Simulation summary

RbNaSn2O2F6 in Pnma was studied in DFT (r2SCAN), where its hole self-trapping energy equals 1.49 eV and its depth of the self-trapped hole's level equals 3.17 eV.

Cd2Ru3Ta2 in I4/mmm was studied in DFT (r2SCAN), where its volume equals 16.8 Å³/atom.

Within r2SCAN+rVV10, NiP2S6Zn in P21/c is found to have a volume of 19.4 Å³/atom.

Cu2O4Pb in I41/a was studied in r2SCAN+U+rVV10, where its energy of formation equals -0.93 eV/atom.

Within DFT (r2SCAN), CoIrZnAl in F-43m is found to have a volume of 12.8 Å³/atom.

Within hybrid DFT (HSE06), In2Mg10O13 in P-1 is found to have a computed band gap of 4.99 eV.

Within DFT (r2SCAN), β-Ga2Se3 in Cc is found to have a volume of 25.2 Å³/atom. As measured, Ga2Se3 (Cc) has a volume of 24.56 Å³/atom (diffraction).

Within DFT (r2SCAN), a (101)-oriented surface of Ir2Si2Tb in P4/nmm is found to have a work function of 3.70 eV.

Within DFT (r2SCAN), Fe10Mo2Nd in Immm is found to have a volume of 13.9 Å³/atom.

ZnHfN2 in R32 was studied in DFT (r2SCAN), where its energy of formation equals -0.98 eV/atom.

Within HSEsol, BaNaO6SbZr in P4/nmm is found to have a computed band gap of 5.51 eV.

Within DFT (r2SCAN), In2KLa4N3 in P21/m (remark: the magnetic order is undecided) is found to have a largest atomic moment of 0.09 μB, a magnetisation of 0.00 T and a size of the spin polarisation at Fermi level of 2 %.

Ti4O5 in I4/m was studied in r2SCAN+U, where its bulk modulus equals 180 GPa.

Na3LiP4O12 in C2 was studied in DFT (r2SCAN), where its volume equals 12.2 Å³/atom.

Within r2SCAN+rVV10, As3In4Se in I-42m is found to have a bulk modulus of 51 GPa.

Within DFT (r2SCAN), AlBeO4Sc in Pnma is found to have a density of 3.70 g/cm³, an energy above competing phases of 143 meV/atom and a cohesive energy of 6.53 eV/atom.

BaGeOZr2 in P4/nmm was studied in DFT (r2SCAN) (remark: the magnetic order is undecided), where its largest atomic moment equals 0.07 μB, its magnetisation equals 0.02 T, its size of the spin polarisation at Fermi level equals 1 % and its lead of parallel spins over the best other order equals 1 meV per magnetic atom.

FeSb3 in Im-3 was studied in DFT (r2SCAN), where its bulk modulus equals 72 GPa. Measurements on it find a bulk modulus of 86 GPa (skutterudite (CoAs3 type), powder, high-pressure XRD).

CdMg12TcTe16Zn2 in I-42m was studied in r2SCAN+rVV10, where its density equals 4.23 g/cm³, its energy above competing phases equals 79 meV/atom and its cohesive energy equals 3.09 eV/atom.

Fe7LaO12 in Im-3 was studied in r2SCAN+U, where its largest atomic moment equals 3.92 μB and its magnetisation equals 0.00 T.

ZrTa5C5 in C2/m was studied in DFT (r2SCAN), where its net moment equals 0.00 μB/atom.

A (001)-oriented surface of La2NO in I41/amd was studied in r2SCAN+rVV10, where its surface energy equals 1.06 J/m2.

Within hybrid DFT (HSE06), Hf4O13V2 in C2/c is found to have a computed band gap of 3.67 eV.

Within DFT (r2SCAN), C4HfSc2Ti2 in C2/m (remark: the magnetic order is undecided) is found to have a largest atomic moment of 0.05 μB, a magnetisation of 0.07 T and a size of the spin polarisation at Fermi level of 45 %.

B12Ba2LiNaSe2 in C2221 was studied in DFT (r2SCAN), where its volume equals 13.9 Å³/atom.

Al5HfMgNb2Sc in R-3m was studied in DFT (PBEsol), where its density equals 5.42 g/cm³, its energy above competing phases equals 53 meV/atom and its states at Fermi level equals 0.48 per eV per atom.

Ni20GaGe2B6N in I4mm (no spin) was studied in DFT (r2SCAN), where its energy of formation equals -0.21 eV/atom.

La2O7Si2 in P21/c was studied in DFT (r2SCAN), where its density equals 4.64 g/cm³ and its cohesive energy equals 6.80 eV/atom. Measurements on La2O7Si2 (monoclinic, P21/c) find a density of 4.85 g/cm³.

A (001)-oriented surface of Si6Ta2Ti in C222 was studied in DFT (r2SCAN) (remark: on the TaSi2 side of (001), next to Si and Ta), where its energy of H2's fragments side by side in r2SCAN equals -0.60 eV.

BaHfN2 in P4/nmm was studied in r2SCAN+rVV10, where its bulk modulus equals 116 GPa.

Within hybrid DFT (HSE06), Cs3CuSi4 in P-4m2 is found to have a net moment of 0.00 μB/atom.

Within DFT (r2SCAN), N8ThY7 in P4332 is found to have a bulk modulus of 171 GPa.